Calculated properties

crystal & symmetry & case & observed & functional & volume [Å³/atom] \\
\hline
orthorhombic Ga4CoZr & Cmcm, No. 63 & - & - & GGA-PBE & 16.1 \\
eta-Sn4Au & Ccce, No. 68 & - & Sn4Au (Aea2): volume 24.84 Å³/atom (diffraction) & GGA-PBE & 26.4 \\
Zr2Mo2C3Si & P63mc & -0.75% uniaxial strain along [1-100] & - & PET-MAD-S 1.6 (machine-learned potential) & 12.9 \\
cubic Ga6CrLaNd & F-43m, No. 216 & - & - & PET-OMat-S (machine-learned potential) & 19.9 \\
GaAl4Sb5 & R3m & -0.75% biaxial strain in the (0001) plane & - & GGA-PBE & 29.9 \\
rhombohedral ZnMgNI & R3m, No. 160 & - & - & PET-OMat-S (machine-learned potential) & 17.5 \\
Al2Se2Te & R-3m & - & - & r2SCAN+D3(BJ) & 23.2 \\
trigonal V2GdK3O8 & P-3m1, No. 164 & - & - & PBE+U & 17.6 \\
zinc blende GeC & F-43m, No. 216 & - & - & PET-OMAD-S+D3(BJ) (machine-learned potential) & 11.7 \\
hexagonal SnAlCr4C2 & P-6m2, No. 187 & biaxially strained by -1.2% in the (0001) plane & - & GGA-PBEsol & 11.4 \\
cubic Na6AsPO8 & P23, No. 195 & at 5 gigapascals & - & r²SCAN & 12.3 \\
defect chalcopyrite Al2CdTe4 & - & - & - & PBEsol+D3(BJ) & 30.0 \\
monoclinic ZnCd4SeS4 & Cm, No. 8 & uniaxial strain ε = -2.4% along [010] & - & BLYP & 26.2 \\
tetragonal LiH2N & P4_2/ncm, No. 138 & - & LiH2N (I-4): volume 8.13 Å³/atom (diffraction) & PBE+D3(BJ) & 7.0 \\
Pt3NiGeSi3 & Pm & - & - & GGA-PBE & 15.0 \\
orthorhombic Na5In3O4 & Pmm2, No. 25 & uniaxial strain ε = +0.5% along [010] & - & MACE-MPA-0 (machine-learned potential) & 18.3 \\